At the vdW-DF2 level, trigonal NbW2VS8 (P3m1) ((0001) biaxial strain, ε∥ = +2.25%, ε⊥ = 0) shows a highest spin moment of any atom of 0.884 μ_B. According to rVV10, monoclinic FePS3 (iron phosphorus trisulfide) (C2/m) (biaxial ε∥ = +0.75%, (001) plane) has a highest spin moment of any atom of 3.316 μ_B, a strain energy of 1.017 meV atom⁻¹ and an average in-plane stress (tensile positive) of 1.056 GPa. In experiments on unstrained FePS3 (monoclinic layered, C2/m), the ordered moment is 4.52 μB (single crystal, for Fe, 2 K, single-crystal neutron diffraction). According to r2SCAN, orthorhombic CoNaF4 (Pbcn) has a highest spin moment of any atom of 3.200 μ_B. According to r2SCAN+rVV10, cubic Eu3SrO4 (Pm-3m) has a highest spin moment of any atom of 6.644 μ_B. According to PBEsol, Fe2SSe (P21/m) (-2% uniaxial strain along [100]) has a highest spin moment of any atom of 2.666 μ_B. According to PBEsol, tetragonal MnBaSb2 (I4/mmm) (under an applied pressure of 2 GPa) has a highest spin moment of any atom of 3.567 μ_B. Measurements on MnBaSb2 (I4/mmm) find an ordered moment of 3.95 μB (for Mn, at 4 K, by neutron diffraction, on a single crystal). At the PBE+U level, a 2D sheet of VBr3 (vanadium(III) bromide) shows a highest spin moment of any atom of 2.131 μ_B. According to PBE, TaCrN2 (P-6) (remark: doubtful) has a highest spin moment of any atom of 1.526 μ_B. According to LDA+U, rutile manganese(II) fluoride (P4_2/mnm) has a highest spin moment of any atom of 4.525 μ_B. As measured, MnF2 (P42/mnm) has an ordered moment of 5 μB (rutile, for Mn). At the PBE level, cubic Co2CuP2I2 (F-43m) shows a highest spin moment of any atom of 0.412 μ_B. According to WC, orthorhombic YCrO3 (yttrium chromite) (Pnma) (biaxial ε∥ = -0.5%, (001) plane) (remark: not the ground state) has a highest spin moment of any atom of 2.673 μ_B. In the lab, unstrained YCrO3 (orthorhombic perovskite, Pnma) shows an ordered moment of 3 μB (for Cr, neutron diffraction). According to rev-vdW-DF2, monoclinic CrPS4 (chromium thiophosphate) (C2/m) (biaxial ε∥ = -0.75%, (001) plane) has a highest spin moment of any atom of 2.763 μ_B, a strain energy of 0.956 meV atom⁻¹ and an average in-plane stress (tensile positive) of -0.938 GPa. Experimentally, CrPS4 (C2/m) has an ordered moment of 2.8 μB (for Cr, give or take 0.1, at 3 K, by neutron diffraction, on a powder).